Simulation summary

Crystal; Space group; Case; Theory; Remark; Result; experiment
Na4AuBiS4; C2/m; -2.4% uniaxial strain along [010]; PET-MAD-S 1.6 (machine-learned potential); -; V/N 24.2 Å^3/atom; -
orthorhombic ordered BaZr0.5Ti0.5O3; Pmm2; -; GGA-PBE; -; calculated band-gap energy 2.41 eV; BaZr0.5Ti0.5O3 (alloy, Pm-3m): band gap 3.3 eV (diffuse reflectance)
trigonal ordered AlTe0.5Se0.25S0.25; P3m1; -; HSE06@PBE; -; calculated smallest valence-to-conduction band gap at the same k-point 2.131 eV; -
zinc-blende InN; -; +2% uniaxial strain along [111]; LDA; without LO-TO splitting; highest-frequency Γ mode without LO–TO splitting 462 cm⁻¹; InN (F-43m): highest zone-centre phonon 457 cm⁻¹ (film, Raman scattering)